r2SCAN meta-GGA predicts that the Sb$_{Si}$ defect (site 5 of 10) in Si$_{5}$C (Cm) (dopant: Sb, 5%) has a unit cell dimension a of 11.87 Å, a lattice constant b of 3.686 Å, a lattice parameter c of 10.26 Å, a doped-site bond distance d$_{avg}$, averaged over the 3 nearest neighbours of 2.349 Å and a relative change in volume per atom of 3.706 %.
As measured, CsHS (I4/m) has a = 8.202, c = 9.024 Å (powder diffraction). r2SCAN meta-GGA gives CsHS (I4/m) a unit cell dimension a of 8.298 Å and a lattice parameter c of 9.173 Å.